DFT results

r2SCAN run on MnB4 [P21/c] finished: formation enthalpy = -0.23 eV/atom
r2SCAN run on α-nickel monosulfide [#194] finished: B_0 = 112 GPa [observed: bulk modulus = 156 GPa (NiAs type, isothermal, powder XRD)]
BLYP run on tetragonal zircon BVO finished: formation enthalpy = -2.07 eV/atom
vdW-DF2 run on CsBa2SnS4Cl [#14] finished: length of lattice vector a = 10.225 Å, b-axis lattice constant = 9.129 Å, lattice parameter c = 12.954 Å, interaxial angle β = 90.91 degrees
PBEsol run on CaCuP2O7 [#14] finished: volume = 11.7 Å³/atom [observed: volume = 11.77 Å³/atom (diffraction)]
r2SCAN+rVV10 run on β-NaFeO2-type lithium indium sulfide finished: formation enthalpy = -1.12 eV/atom
optB86b-vdW run on PbAlO(BO3) [Pnma] finished: formation enthalpy = -2.47 eV/atom
r2SCAN0 run on KBaB5O9 [#14] finished: length of lattice vector a = 6.661 Å, b-axis lattice constant = 14.465 Å, lattice parameter c = 8.459 Å, interaxial angle β = 104.56 degrees
r2SCANh run on layered LCO [#166] (remark: the highest polar mode's) finished: zone-center TO phonon frequency = 622 1/cm
revTPSS run on bixbyite In2O3 [Ia-3] finished: formation enthalpy = -1.63 eV/atom [observed: formation enthalpy = -925.8 kJ/mol (298 K, Kubaschewski thermochemical tables)]
evGW0 run on ferroelectric tin hypothiodiphosphate, at the r2SCAN geometry finished: calculated VBM–CBM gap = 3.38 eV
HSE06 run on indium(I) bromide (InBr) [#63] finished: formation enthalpy = -0.72 eV/atom [observed: formation enthalpy = -176 kJ/mol (orthorhombic)]
LAK run on orthorhombic cadmium orthostannate finished: volume = 13.2 Å³/atom [observed: volume = 12.51 Å³/atom (diffraction)]
PBEsol run on 1T-tin(IV) selenide finished: length of lattice vector a = 3.819 Å, lattice parameter c = 6.149 Å [observed: a = 3.81, c = 6.14 Å (single crystal)]
revPBE run on gamma-cuprous chloride finished: B_0 = 40 GPa [observed: bulk modulus = 38.1 GPa (powder, high-pressure neutron diffraction)]
RPBE run on cubic niobium mononitride finished: elastic stiffness coefficient c33 = 632 GPa, elastic stiffness coefficient c44 = 71.3 GPa, elastic stiffness coefficient c66 = 71.3 GPa [observed: C44 = 117 GPa (295 K, neutron scattering)]